DFT results

crystal	functional	volume per atom [Å³/atom]	lab value
ε-FeSi-type nickel monosilicide	LDA	10.9	NiSi (Pnma): volume = 12.09 Å³/atom (diffraction)